Simulation summary

Ti2W4MnCo (P-4m2), (1+1) SL by MACE-MPA-0 (machine-learned potential) → volume 14.9 Å³ per atom
MoIr2Ga (P4/mmm) by PBEsol+DMFT → largest lasting moment of a d shell in the paramagnet 0.122 μB, largest instantaneous moment of a d shell 1.766 μB, mass enhancement of the quasiparticles 1.077
RbAgC2 (P4_2/mmc) by GW (G0W0@r²SCAN) → calculated band gap 4.53 eV
ScPtPdCd (I-4m2) by MACE-MPA-0 (machine-learned potential) → volume 17.5 Å³ per atom
MnFeNi4GaSi (P4/mmm), (3+3) SL by HSEsol → density of states within about 0.4 eV of the Fermi level 0.204 states/eV per atom, spin polarisation near the Fermi level 22.78 %, largest spin moment on one atom 3.886 μB
MgCoPtSi2 (Amm2), (2+2) SL by DFT-PBEsol → volume 15.0 Å³ per atom
CaAg2Ge2 (I4/mmm) by DFT-r2SCAN → density 6.539 g/cm³, mean distance to the nearest neighbour 2.674 Å, lattice constant a 4.317 Å, lattice constant c 10.93 Å, mean distance from Ca to its 16 nearest neighbours 3.381 Å [lab value: a = 4.33, c = 10.93 Å (diffraction)]
TaPd (P4/nmm) by DFT-HSE06 → density of states within about 0.4 eV of the Fermi level 0.387 states/eV per atom
Pb4Cd2Se3S3 (Pmmm), 1 + 1 superlattice by DFT-PBEsol → energy of formation -0.51 eV per atom
Ti2Mn (I4/mmm) by v2-sregTM → density of states within about 0.4 eV of the Fermi level 1.267 states/eV per atom
Ti2W2Co2CuAg (Pm), (1+1) SL by EAM (force field) (remark: doubtful: it relaxed to a cell whose proportions differ from the given one's by over 8%) → volume 15.1 Å³ per atom
ScSbIn2O6 (R3), (1+1) SL by PBEsol0 → calculated band gap 3.72 eV